Hg3ZnSTe3 (R3m), +2.4% biaxial strain parallel to (11-20) / DFT-PBEsol (remark: without LO-TO splitting) / highest Γ-point phonon frequency 253 cm^-1
RbKPdBr4 (Pmmm), at 3 GPa / DFT-PBEsol (remark: without LO-TO splitting) / highest Γ-point phonon frequency 266 cm^-1
LaCa4Mg (P4/mmm) / hybrid DFT (HSE06) (remark: without LO-TO splitting) / highest Γ-point phonon frequency 184 cm^-1
AgSnGaF6 (P312), -2% biaxial strain parallel to (11-20) / DFT-PBEsol (remark: without LO-TO splitting) / highest Γ-point phonon frequency 493 cm^-1
HfZrMo2Ge2 (I4mm) / MACE-MPA-0 (machine-learned potential) (remark: without LO-TO splitting) / highest Γ-point phonon frequency 227 cm^-1
Rb2ZrCl6 (R-3), +2.4% biaxial strain parallel to (11-20) / rVV10 (remark: without LO-TO splitting) / highest Γ-point phonon frequency 317 cm^-1
Hg2Ge2P3As (C2) / DFT-PBEsol (remark: without LO-TO splitting) / highest Γ-point phonon frequency 366 cm^-1
LiIrSe2 (P-3m1) / DFT (r2SCAN) (remark: without LO-TO splitting) / highest Γ-point phonon frequency 284 cm^-1
W3Ta (Pmm2) / hybrid DFT (HSE06) (remark: without LO-TO splitting) / highest Γ-point phonon frequency 242 cm^-1
BaCaO2 (P63/mmc) / r2SCAN+D3(BJ)-ATM (remark: without LO-TO splitting) / highest Γ-point phonon frequency 503 cm^-1
PbSnO3 (R-3), on the lattice of CdSnO3 / DFT (r2SCAN) (remark: without LO-TO splitting) / highest Γ-point phonon frequency 678 cm^-1
beta-TaNO / DFT-PBEsol (remark: without LO-TO splitting) / highest Γ-point phonon frequency 827 cm^-1; vs experimental value: highest zone-centre phonon 835 cm⁻¹ (powder, Raman at ambient conditions)
ZrTaSn2S8 (C2/m) / DFT (r2SCAN) (remark: without LO-TO splitting) / highest Γ-point phonon frequency 354 cm^-1
Zn2PdNi (P4/mmm) / hybrid DFT (HSE06) (remark: without LO-TO splitting) / highest Γ-point phonon frequency 237 cm^-1
TiPdGe (P63/mmc) / PET-OMAD-S (machine-learned potential) (remark: without LO-TO splitting) / highest Γ-point phonon frequency 264 cm^-1
HgAlAsSe (R3m) / DFT-PBEsol (remark: without LO-TO splitting) / highest Γ-point phonon frequency 344 cm^-1
3R-MoSe2 (R3m), -1% uniaxial strain parallel to [11-20] / GFN1-xTB (tight binding) (remark: doubtful: it relaxed to a cell whose proportions differ from the given one's by over 8%; without LO-TO splitting) / highest Γ-point phonon frequency 291 cm^-1; vs experimental value: MoSe2 (bilayer, P63/mmc): highest zone-centre phonon 354 cm⁻¹ (few layers, 2 layers, 4 K, near-resonant Raman)
CoPt3O6 (Cmmm) / SevenNet-0 (machine-learned potential) (remark: not the ground state; without LO-TO splitting) / highest Γ-point phonon frequency 686 cm^-1
Ta2VCo2Cu (C2/m) / DFT-PBEsol (remark: without LO-TO splitting) / highest Γ-point phonon frequency 374 cm^-1
Mg2SiSeS3 (P1) / DFT (r2SCAN) (remark: without LO-TO splitting) / highest Γ-point phonon frequency 519 cm^-1
Ba4SeTe3 (Pmmm), (001) in-plane biaxial strain of -2.4%, no out-of-plane cell relaxation / r2SCAN+D4 (remark: without LO-TO splitting) / highest Γ-point phonon frequency 130 cm^-1
BaLaAgS3 (Cmcm), -1.5% uniaxial strain along [001] / hybrid DFT (HSE06) (remark: without LO-TO splitting) / highest Γ-point phonon frequency 274 cm^-1
1T-SnSe2 (P-3m1) / r2SCAN+D3(BJ) (remark: without LO-TO splitting) / highest Γ-point phonon frequency 251 cm^-1
SrBeSbH (P3m1), -1.5% uniaxial strain parallel to [0001] / PET-MAD-S 1.6 (machine-learned potential) (remark: without LO-TO splitting) / highest Γ-point phonon frequency 1542 cm^-1